DFT results

| Formula | Symmetry | Case | Functional | Result | experimental value |
|---|---|---|---|---|---|
| Sr2Cr3As2O2 | I4/mmm | spins ferromagnetic | MS1 | density of states within about 0.4 eV of the Fermi level 0.359 states/eV per atom; spin polarisation near the Fermi level -22.68 %; largest spin moment on one atom 3.308 μB | Sr2Cr3As2O2 (I4/mmm): ordered moment 3.1 μB (for Cr, 4 K, neutron powder diffraction) |
| Sc2AsSb | P4/mmm | - | revTPSS | density of states within about 0.4 eV of the Fermi level 0.164 states/eV per atom | - |
| PdNi6Co3Sn2 | P-3m1 | - | DFT (PBEsol) | density of states within about 0.4 eV of the Fermi level 1.380 states/eV per atom; spin polarisation near the Fermi level -59.15 %; largest spin moment on one atom 1.735 μB | - |
| AgSbH6 | P4/mmm | P4/mmm-ordered, unlike-pair fraction 33% | DFT (r2SCAN) | density of states within about 0.4 eV of the Fermi level 0.140 states/eV per atom; energy relative to the Fm-3m order 80.56 meV/atom | - |
| SrAs4O6Br2 | I4/mmm | - | DFT-LDA | density of states within about 0.4 eV of the Fermi level 0.105 states/eV per atom | - |
| PtNi7B4 | Cmm2 | - | DFT-LDA | density of states within about 0.4 eV of the Fermi level 0.641 states/eV per atom | - |
| Y4CoIrPd | P2/m | - | DFT-LDA | density of states within about 0.4 eV of the Fermi level 0.605 states/eV per atom | - |
| Hf3PtS4Te4 | P2/m | +3% (100) biaxial strain | DFT-LDA | density of states within about 0.4 eV of the Fermi level 0.281 states/eV per atom | - |
| Zr4ZnCd | P4/nmm | - | mBEEF | density of states within about 0.4 eV of the Fermi level 0.919 states/eV per atom | - |
| MgPd2 | Pnma | - | DFT (r2SCAN) | density of states within about 0.4 eV of the Fermi level 0.316 states/eV per atom | - |
| Mn8Co10NiPd | I4/mmm | +2.4% (001) biaxial strain | DFT-LDA | density of states within about 0.4 eV of the Fermi level 1.368 states/eV per atom; spin polarisation near the Fermi level 18.14 %; largest spin moment on one atom 2.507 μB | - |
| InGeSb | Cm | - | hybrid DFT (HSE06) | density of states within about 0.4 eV of the Fermi level 0.354 states/eV per atom | - |
| tetragonal W5Si3 | - | at 6 GPa | DFT (PBEsol) | density of states within about 0.4 eV of the Fermi level 0.549 states/eV per atom | - |
| Sb3Ga3N5As | P3m1 | - | rev-vdW-DF2 | density of states within about 0.4 eV of the Fermi level 0.255 states/eV per atom | - |
| AlCrRh4Ga2 | P4/mmm | at 12 GPa | hybrid DFT (HSE06) | density of states within about 0.4 eV of the Fermi level 0.324 states/eV per atom; largest spin moment on one atom 3.256 μB | - |
| TiWNi2Si2 | P2_1/m | at 2.5 GPa | DFT (PBEsol) | density of states within about 0.4 eV of the Fermi level 0.615 states/eV per atom | - |